Formula & Space group & System & experiment & Functional & Remark & Result \\
\hline
CdZn$_{3}$S$_{3}$Te & Cm & sulfur-site bismuth (site 3 of 3), site fraction 1/12 & - & DFT-HSE06 & - & substitution energy 2.98 eV \\
CaPS$_{3}$ & - & neutral sulfur-on-phosphorus antisite defect in a sheet, 40 atoms per supercell, pure elements as reference & - & DFT-PBEsol & - & formation energy 2.82 eV \\
Sc-Fe-Ga compound Sc$_{3}$Fe$_{7}$Ga$_{2}$ & C2/m & neutral scandium vacancy (20-fold site), 36-atom supercell & - & r²SCAN+rVV10 & - & density of states within about 0.4 eV of the Fermi level 0.697 states/eV per atom; spin polarisation near the Fermi level -40.15 %; net spin moment of the cell 40.77 μB; largest spin moment on one atom 2.551 μB \\
HfSnS$_{2}$Te$_{2}$ & P3m1 & - & - & rVV10 & - & density of states within about 0.4 eV of the Fermi level 0.347 states/eV per atom \\
cesium potassium oxide CsKO & C2/m & - & - & DFT-PBEsol & doubtful & hole mass (harmonic mean over directions) 4.194 m_e \\
Cs2PtP2 & C2/c & C substituting for P, 1 in 12 & - & MACE-MPA-0 (machine-learned potential) & - & substitution energy 2.67 eV \\
trimanganese silicide & Pmmn & - & Mn3Si (Heusler type, Fm-3m): ordered moment 2 μB (for Mn, Mn I site, approximate) & HISS & - & density of states within about 0.2 eV of the Fermi level 0.233 states/eV per atom; spin polarisation near the Fermi level 30.77 %; largest spin moment on one atom 3.624 μB \\
potassium nickel selenide KNi$_{2}$Se$_{2}$ & I4/mmm & - & band gap 0 eV (a metal, no gap) & DFT-PBEsol & - & theoretical band gap 0.00 eV \\
BeZnGe$_{2}$As$_{4}$ & I-4 & (100) face, 8.3 Å thick layer & - & DFT-r2SCAN & - & ionization energy 5.15 eV \\
La$_{4}$Co$_{2}$PdAuC$_{2}$ & I4/mmm & - & - & PET-OMat-S (machine-learned potential) & - & volume 20.8 Å³ per atom \\
vanadium phosphide V$_{3}$P & I-4 & (100) face, 11.6 Å thick layer & - & DFT-HSE06 & doubtful: it includes the strain energy of another functional's geometry & surface energy 2.67 J/m² \\
cubic antiperovskite copper palladium nitride & - & - & - & BEEF-vdW & - & density of states within about 0.4 eV of the Fermi level 0.132 states/eV per atom \\